[DFT-PBEsol] C15 TaV2, pressurized to 4 GPa: cell volume per atom = 14.3 Å3/atom [experiment: TaV2 (Fd-3m) at ambient pressure: volume = 15.29 Å³/atom (diffraction)]
[SevenNet-l3i5+D3(BJ) (machine-learned potential)] InGaN2 in P-4m2, No. 115: cell volume per atom = 13.5 Å3/atom
[DFT-PBEsol] Al2PN in R3m, No. 160: cell volume per atom = 15.0 Å3/atom
[DFT-PBEsol] Cd2HgSeTe2 in I-4m2, No. 119: cell volume per atom = 32.4 Å3/atom
[PET-OMAD-S (machine-learned potential)] wurtzite boron monophosphide, biaxial ε∥ = +1%, (0001) plane: cell volume per atom = 11.8 Å3/atom [experiment: unstrained BP (F-43m): volume = 11.68 Å³/atom (diffraction)]
[LAK] zinc-blende AlAs in F-43m, +4.5% uniaxial strain along [001]: cell volume per atom = 24.0 Å3/atom [experiment: unstrained AlAs (F-43m): volume = 22.67 Å³/atom (diffraction)]
[DFT (r2SCAN)] InAlN2 in P3m1, No. 156, biaxial ε∥ = +1.6%, (0001) plane: cell volume per atom = 13.2 Å3/atom
[CHGNet 0.3.0 (machine-learned potential)] Ru2Pt in P-3m1: cell volume per atom = 14.6 Å3/atom